Formula; Space group; System; Functional; Remark; Theoretical band gap E_g [eV]; measured
ordered Sn₀.₂₅Ge₀.₇₅; P6̄m2, hexagonal; -; B3PW91; doubtful; 0.4; -
PdRu3Ge4; Pm; -; r2SCAN; -; 0.0; -
Fe₃Sb; Pm3̄m, cubic; -; r2SCAN; -; 0.0; -
CuNi; P4/nmm, tetragonal; -; PBEsol; -; 0.0; -
As₂PbSe₂Te₂; R3̄m, rhombohedral; -; rVV10; -; 0.2; -
ferroelectric LiO₃Ta; -; +0.5% biaxial strain parallel to (0001); PBE; -; 3.7; unstrained LiO3Ta (R3c): band gap 4.71 eV (UV absorption edge)
rutile GeO₂; -; -2% biaxial strain parallel to (001); GW (G₀W₀@PBE); -; 3.4; unstrained GeO2 (rutile, P42/mnm): band gap 4.68 eV (10 K, optical absorption)
Hf2P; P-62m; -3% biaxial strain in the (0001) plane; r2SCAN; -; 0.0; -
AlCu; Pm3̄m, cubic; -; BLYP; -; 0.0; AlCu (body-centered orthorhombic): band gap 0 eV (metallic, no gap)
Fe₃Mn₃Pb₂; P6̄m2, hexagonal; using the Mn₃Fe₃Sn₂ cell parameters; PBEsol; -; 0.0; -
Pt₃SSe₇Ti; Pm, monoclinic; P = 4 GPa; r2SCAN; -; 0.0; -
ordered Si₀.₂₅Ge₀.₇₅O₂; Immm, orthorhombic; -; PBE; -; 2.3; -
ordered W₀.₅Mo₀.₅S₁.₅Se₀.₅; P3m1, trigonal; -3% [11̄00] uniaxial strain; PBE+D3(BJ); -; 0.6; -
α-Zr; P63/mmc; +2% biaxial strain in the (10-10) plane; PBE; -; 0.0; unstrained Zr (P63/mmc): band gap 0 eV (a metal, no gap)
Cu₆IrPt; P6̄m2, hexagonal; -; PBEsol; -; 0.0; -
In₂LiRu; Fm3̄m, cubic; -; PBE; -; 0.0; -